Computed values

Q: What does SevenNet-0+D3(BJ) (machine-learned potential) give for ordered HfS1.2Se0.8 [P3m1, no. 156] (ε_biax = +2% in the (0001) plane)?
A: The volume per atom is 22.9 Å³/atom.

In experiments on unstrained Fe (Im-3m), the volume is 11.70 Å³/atom (8 K, diffraction).
Task: estimate the EAM (force field) result for ε-iron (uniaxial strain ε = +3% along [11-20]).
Answer: volume per atom 12.4 Å³/atom

Task: estimate the DFT (PBE) result for CuZnO2 [F-43m, no. 216].
Answer: volume per atom 12.0 Å³/atom

Q: What does DFT (PBEsol) give for InWN2 [P63/mmc, no. 194]?
A: The volume per atom is 12.2 Å³/atom.

Q: What does SevenNet-l3i5 (machine-learned potential) give for Ca2ZrVS6 [P-3m1]?
A: The volume per atom is 23.2 Å³/atom.

Experiment gives BP (F-43m) a volume of 11.77 Å³/atom (diffraction).
Task: estimate the DFT (PBEsol) result for rock-salt boron phosphide.
Answer: volume per atom 9.9 Å³/atom

Q: What does PBE+D3(BJ) give for MoSeTe [R3m, no. 160]?
A: The volume per atom is 21.9 Å³/atom.

Task: estimate the DFT (PBEsol) result for ErHfC4 [Pmmm].
Answer: volume per atom 10.0 Å³/atom

Task: estimate the PET-MAD-S 1.6 (machine-learned potential) result for HfTaMoC3 [C2/c] (-1% uniaxial strain along [010]).
Answer: volume per atom 11.1 Å³/atom

Task: estimate the DFT-LDA result for TlSe-type In0.5Ga0.5Se (ε_biax = -0.75% in the (110) plane).
Answer: volume per atom 23.6 Å³/atom

Q: What does r2SCAN meta-GGA give for HfAlC2 [P4/mmm, no. 123]?
A: The volume per atom is 11.4 Å³/atom.

Task: estimate the WC result for PbHgSSe [R3m, no. 160].
Answer: volume per atom 30.9 Å³/atom